First-principles data

r²SCAN+rVV10 predicts that the vanadium iridium germanide VIrGe (No. 216) (temperature: 300, grain: 20) has a largest eigenvalue of κ_lat (r2SCAN, phonon BTE, T = 300 K) of 35.23 W m⁻¹ K⁻¹, an isotopically pure average lattice thermal conductivity at 300 K (r2SCAN, BTE) of 36.11 W m⁻¹ K⁻¹, a four-phonon scattering fraction for heat-carrying modes at 300 K from the Boltzmann transport equation with r2SCAN of 3.3 %, a phonon MFP at 50% of cumulative κL at 300 K from the Boltzmann transport equation with r2SCAN of 111.4 nm, a κph,a (300 K, r2SCAN BTE) of 35.23 W m⁻¹ K⁻¹ and a b-axis κl at T = 300 K obtained by solving the BTE with the r²SCAN functional of 35.23 W m⁻¹ K⁻¹.
r²SCAN+rVV10 predicts that the mercury cadmium zinc selenide HgCd2ZnSe4 (No. 31) (temperature: 300) has a largest eigenvalue of κ_lat (r2SCAN, phonon BTE, T = 300 K) of 1.30 W m⁻¹ K⁻¹, an isotopically pure average lattice thermal conductivity at 300 K (r2SCAN, BTE) of 1.20 W m⁻¹ K⁻¹, a Γ_4ph/Γ_total of heat-carrying phonons (r2SCAN+vdW, 300 K) of 32 %, a phonon MFP at 50% of cumulative κL at 300 K from the Boltzmann transport equation with r2SCAN of 27.4 nm, a κph,a (300 K, r2SCAN BTE) of 1.30 W m⁻¹ K⁻¹ and a b-axis κl at T = 300 K obtained by solving the BTE with the r²SCAN functional of 1.06 W m⁻¹ K⁻¹.
r²SCAN+rVV10 predicts that BiInGe2Te6 (R3) (temperature: 300) has a largest eigenvalue of κ_lat (r2SCAN, phonon BTE, T = 300 K) of 1.99 W m⁻¹ K⁻¹, an isotopically pure average lattice thermal conductivity at 300 K (r2SCAN, BTE) of 1.54 W m⁻¹ K⁻¹, a four-phonon scattering fraction for heat-carrying modes at 300 K from the Boltzmann transport equation with r2SCAN of 6.9 %, a phonon MFP at 50% of cumulative κL at 300 K from the Boltzmann transport equation with r2SCAN of 38.8 nm, a κph,a (300 K, r2SCAN BTE) of 1.99 W m⁻¹ K⁻¹ and a b-axis κl at T = 300 K obtained by solving the BTE with the r²SCAN functional of 1.99 W m⁻¹ K⁻¹.
r²SCAN gives ScAl(BO3)2 (R-3) a largest eigenvalue of κ_lat (r2SCAN, phonon BTE, T = 300 K) of 22.80 W m⁻¹ K⁻¹ and a r2SCAN lattice thermal conductivity to linear CTE ratio κL/α at 300 K of 4.19 MW/m.
r²SCAN predicts that Ba2GeAs2P2 (No. 24) (temperature: 300) has a largest eigenvalue of κ_lat (r2SCAN, phonon BTE, T = 300 K) of 1.63 W m⁻¹ K⁻¹, an isotopically pure average lattice thermal conductivity at 300 K (r2SCAN, BTE) of 1.29 W m⁻¹ K⁻¹, a four-phonon scattering fraction for heat-carrying modes at 300 K from the Boltzmann transport equation with r2SCAN of 8.4 %, a phonon MFP at 50% of cumulative κL at 300 K from the Boltzmann transport equation with r2SCAN of 24.1 nm, a κph,a (300 K, r2SCAN BTE) of 1.63 W m⁻¹ K⁻¹ and a b-axis κl at T = 300 K obtained by solving the BTE with the r²SCAN functional of 1.18 W m⁻¹ K⁻¹.
r²SCAN predicts that HfO2 (Pbcn) (temperature: 300) has a largest eigenvalue of κ_lat (r2SCAN, phonon BTE, T = 300 K) of 15.16 W m⁻¹ K⁻¹, an isotopically pure average lattice thermal conductivity at 300 K (r2SCAN, BTE) of 13.37 W m⁻¹ K⁻¹, a four-phonon scattering fraction for heat-carrying modes at 300 K from the Boltzmann transport equation with r2SCAN of 3.5 %, a phonon MFP at 50% of cumulative κL at 300 K from the Boltzmann transport equation with r2SCAN of 43.0 nm, a κph,a (300 K, r2SCAN BTE) of 14.95 W m⁻¹ K⁻¹ and a b-axis κl at T = 300 K obtained by solving the BTE with the r²SCAN functional of 9.67 W m⁻¹ K⁻¹. In experiments on HfO2 (phase not stated), the thermal conductivity is 1.14 W/(m K) (298 to 698 K).
r²SCAN gives Cs2Pb2O3 (I213) (temperature: 300) a largest eigenvalue of κ_lat (r2SCAN, phonon BTE, T = 300 K) of 0.79 W m⁻¹ K⁻¹, an isotopically pure average lattice thermal conductivity at 300 K (r2SCAN, BTE) of 0.80 W m⁻¹ K⁻¹, a four-phonon scattering fraction for heat-carrying modes at 300 K from the Boltzmann transport equation with r2SCAN of 16.6 %, a phonon MFP at 50% of cumulative κL at 300 K from the Boltzmann transport equation with r2SCAN of 20.0 nm, a κph,a (300 K, r2SCAN BTE) of 0.79 W m⁻¹ K⁻¹ and a b-axis κl at T = 300 K obtained by solving the BTE with the r²SCAN functional of 0.79 W m⁻¹ K⁻¹.
r²SCAN gives 3R-copper gallium oxide (temperature: 300) a largest eigenvalue of κ_lat (r2SCAN, phonon BTE, T = 300 K) of 43.95 W m⁻¹ K⁻¹, an isotopically pure average lattice thermal conductivity at 300 K (r2SCAN, BTE) of 31.13 W m⁻¹ K⁻¹, a four-phonon scattering fraction for heat-carrying modes at 300 K from the Boltzmann transport equation with r2SCAN of 13.0 %, a phonon MFP at 50% of cumulative κL at 300 K from the Boltzmann transport equation with r2SCAN of 135.2 nm, a κph,a (300 K, r2SCAN BTE) of 23.82 W m⁻¹ K⁻¹ and a b-axis κl at T = 300 K obtained by solving the BTE with the r²SCAN functional of 23.82 W m⁻¹ K⁻¹.
r²SCAN predicts that HfZrO4 (HZO) (No. 2) has a largest eigenvalue of κ_lat (r2SCAN, phonon BTE, T = 300 K) of 11.09 W m⁻¹ K⁻¹.
r²SCAN predicts that BiRhTe (P213) (temperature: 300) has a largest eigenvalue of κ_lat (r2SCAN, phonon BTE, T = 300 K) of 9.63 W m⁻¹ K⁻¹, an isotopically pure average lattice thermal conductivity at 300 K (r2SCAN, BTE) of 9.76 W m⁻¹ K⁻¹, a four-phonon scattering fraction for heat-carrying modes at 300 K from the Boltzmann transport equation with r2SCAN of 3.5 %, a phonon MFP at 50% of cumulative κL at 300 K from the Boltzmann transport equation with r2SCAN of 119.3 nm, a κph,a (300 K, r2SCAN BTE) of 9.63 W m⁻¹ K⁻¹ and a b-axis κl at T = 300 K obtained by solving the BTE with the r²SCAN functional of 9.63 W m⁻¹ K⁻¹.
r²SCAN+D4 predicts that ZrI2 (P63/mmc) (temperature: 300) has a largest eigenvalue of κ_lat (r2SCAN, phonon BTE, T = 300 K) of 13.93 W m⁻¹ K⁻¹, an isotopically pure average lattice thermal conductivity at 300 K (r2SCAN, BTE) of 9.67 W m⁻¹ K⁻¹, a four-phonon scattering fraction for heat-carrying modes at 300 K from the Boltzmann transport equation with r2SCAN of 5.7 %, a phonon MFP at 50% of cumulative κL at 300 K from the Boltzmann transport equation with r2SCAN of 68.2 nm, a κph,a (300 K, r2SCAN BTE) of 13.93 W m⁻¹ K⁻¹ and a b-axis κl at T = 300 K obtained by solving the BTE with the r²SCAN functional of 13.93 W m⁻¹ K⁻¹.
r²SCAN predicts that beta-yttrium disilicate (No. 12) (temperature: 300) has a largest eigenvalue of κ_lat (r2SCAN, phonon BTE, T = 300 K) of 10.76 W m⁻¹ K⁻¹, an isotopically pure average lattice thermal conductivity at 300 K (r2SCAN, BTE) of 8.43 W m⁻¹ K⁻¹, a four-phonon scattering fraction for heat-carrying modes at 300 K from the Boltzmann transport equation with r2SCAN of 15.6 %, a phonon MFP at 50% of cumulative κL at 300 K from the Boltzmann transport equation with r2SCAN of 39.5 nm, a κph,a (300 K, r2SCAN BTE) of 10.72 W m⁻¹ K⁻¹ and a b-axis κl at T = 300 K obtained by solving the BTE with the r²SCAN functional of 6.23 W m⁻¹ K⁻¹. In the lab, it shows a thermal conductivity of 6.3 W/(m K) (polycrystal, 295 K, steady-state thermoreflectance).
r²SCAN gives Cs3KRe2N6 (Aem2) a largest eigenvalue of κ_lat (r2SCAN, phonon BTE, T = 300 K) of 1.73 W m⁻¹ K⁻¹.
r²SCAN predicts that Gd2O3 (R-3c) (temperature: 300) (remark: without scattering by spins) has a largest eigenvalue of κ_lat (r2SCAN, phonon BTE, T = 300 K) of 10.87 W m⁻¹ K⁻¹, an isotopically pure average lattice thermal conductivity at 300 K (r2SCAN, BTE) of 10.37 W m⁻¹ K⁻¹, a κph,a (300 K, r2SCAN BTE) of 10.87 W m⁻¹ K⁻¹, a b-axis κl at T = 300 K obtained by solving the BTE with the r²SCAN functional of 10.87 W m⁻¹ K⁻¹ and a lattice thermal conductivity κL in the c direction at 300 K from the phonon BTE with the r2SCAN functional of 9.14 W m⁻¹ K⁻¹. Experiment gives Gd2O3 (Ia-3) a thermal conductivity of 0.1 W/(cm K).
r²SCAN gives Th3P4 (I-43d) (temperature: 300) a largest eigenvalue of κ_lat (r2SCAN, phonon BTE, T = 300 K) of 4.41 W m⁻¹ K⁻¹, an isotopically pure average lattice thermal conductivity at 300 K (r2SCAN, BTE) of 4.41 W m⁻¹ K⁻¹, a four-phonon scattering fraction for heat-carrying modes at 300 K from the Boltzmann transport equation with r2SCAN of 4.4 %, a phonon MFP at 50% of cumulative κL at 300 K from the Boltzmann transport equation with r2SCAN of 35.5 nm, a κph,a (300 K, r2SCAN BTE) of 4.41 W m⁻¹ K⁻¹ and a b-axis κl at T = 300 K obtained by solving the BTE with the r²SCAN functional of 4.41 W m⁻¹ K⁻¹.
r²SCAN predicts that post-perovskite CaPtO3 (temperature: 300) has a largest eigenvalue of κ_lat (r2SCAN, phonon BTE, T = 300 K) of 45.76 W m⁻¹ K⁻¹, an isotopically pure average lattice thermal conductivity at 300 K (r2SCAN, BTE) of 26.98 W m⁻¹ K⁻¹, a four-phonon scattering fraction for heat-carrying modes at 300 K from the Boltzmann transport equation with r2SCAN of 4.7 %, a phonon MFP at 50% of cumulative κL at 300 K from the Boltzmann transport equation with r2SCAN of 47.7 nm, a κph,a (300 K, r2SCAN BTE) of 45.76 W m⁻¹ K⁻¹ and a b-axis κl at T = 300 K obtained by solving the BTE with the r²SCAN functional of 12.09 W m⁻¹ K⁻¹.